[DFT-r2SCAN] orthorhombic Hf2 N1 Ti1 (space group No. 71): net spin moment = 0.00 Bohr magnetons per atom
[DFT-r2SCAN] BaMg5Hg2 (space group Immm): net spin moment = 0.00 Bohr magnetons per atom
[DFT-r2SCAN] hexagonal Mg1 Mn2 (space group No. 194): net spin moment = 0.00 Bohr magnetons per atom
[r²SCAN+rVV10] triclinic Hg2P2O7·2H2O (space group No. 2): net spin moment = 0.00 Bohr magnetons per atom
[r²SCAN+rVV10] Mg3Se2S (space group Cc): net spin moment = 0.00 Bohr magnetons per atom
[DFT-HSE06] La3InO6 (space group Cmc21): net spin moment = 0.00 Bohr magnetons per atom
[DFT-r2SCAN] monoclinic Co2 Fe8 Ge1 (space group No. 12): net spin moment = 2.27 Bohr magnetons per atom
[DFT-r2SCAN] cubic Mn3 Pt1 Ti4 (space group No. 229): net spin moment = 0.40 Bohr magnetons per atom
[DFT-r2SCAN] hexagonal Ho1 Mn6 Sn6 (space group No. 191) (remark: 4f moments left out; the magnetic order is undecided): net spin moment = 0.00 Bohr magnetons per atom [experimental value: saturation moment per atom 0.2538 μB (4.2 K, high-field free-powder magnetisation)]
[DFT-r2SCAN] monoclinic C2 Ca2 Ni1 (space group No. 15): net spin moment = 0.00 Bohr magnetons per atom
[DFT-r2SCAN] chalcopyrite CuGaSe2: net spin moment = 0.00 Bohr magnetons per atom
[DFT-HSE06] tetragonal Ba1 Cd1 F1 P1 (space group No. 129): net spin moment = 0.00 Bohr magnetons per atom
[DFT-r2SCAN] BaAl(BO3)F2 (space group P-62c): net spin moment = 0.00 Bohr magnetons per atom
[r²SCAN+rVV10] rhombohedral As1 Ga1 S1 Zn1 (space group No. 160): net spin moment = 0.00 Bohr magnetons per atom
[DFT-r2SCAN] orthorhombic Au3 Pd4 Y1 (space group No. 51): net spin moment = 0.00 Bohr magnetons per atom
[DFT-r2SCAN] orthorhombic Gd3 O7 Ta1 (space group No. 63) (remark: the magnetic order is undecided): net spin moment = 0.64 Bohr magnetons per atom